## CoSrP(101) surface (I4_1md)
r²SCAN results
surface energy: 0.90 J/m2

## Ba6Si2OS (P2_1/c)
r2SCAN+rVV10 results
bulk modulus: 36 GPa

## GaCr2Ge (P2_1)
r²SCAN results
density: 6.85 g/cm³
energy above competing phases: 83 meV/atom
cohesive energy: 3.42 eV/atom
states at Fermi level: 0.30 per eV per atom

## BiOS (Cmce)
r2SCAN+rVV10 results
energy of formation: -0.93 eV/atom

## SnBiBaF7 (P4/nmm)
r²SCAN results
volume: 15.2 Å³/atom

## Cu2Ta4O11 (C2/c)
HSE results
computed band gap: 2.52 eV

## Sn3Se5 (Pnma)
r2SCAN+rVV10 results
energy of formation: -0.42 eV/atom

## NbNiYO5 (Imm2)
r2SCAN+U results
computed band gap: 1.00 eV

## Zr2PbBaO6 (R3)
r²SCAN results
energy of formation: -3.15 eV/atom

## WNF (P-62m)
r²SCAN results
net moment: 0.00 μB/atom

## Ga2N (C2221)
PET-MAD, harmonic, on a structure that the potential relaxed and DFT didn't results
lowest optical phonon at Γ (negative if imaginary) by a learned potential: 17 cm⁻¹
highest phonon at Γ without the LO shift by a learned potential: 714 cm⁻¹
lowest phonon among the waves that double the cell (negative if imaginary) by a learned potential: 8 cm⁻¹
most imaginary phonon (negative, or 0 if there is none) by a learned potential: 0 cm⁻¹
top of the phonon spectrum by a learned potential: 722 cm⁻¹
mean phonon frequency by a learned potential: 323 cm⁻¹

## AgCaTe2 (C2)
r²SCAN results
volume: 30.8 Å³/atom

## MoCrGaTe4 (P-1)
r2SCAN+rVV10 results
volume: 29.2 Å³/atom

## BiGaCdSe (R3m)
r2SCAN+D4 results
net moment: 0.00 μB/atom

## Co2CrVSi2 (P2_1/m)
GGA-PBEsol results
shear modulus: 121 GPa
Young's modulus: 307 GPa

## mackinawite (iron(II) sulfide)
derived from a Pourbaix diagram (r2SCAN, with tabulated energies of ions and oxides) results
largest driving force per Fe atom to decompose in water at pH 0 from −0.2 to 0.2 V: 0.81 eV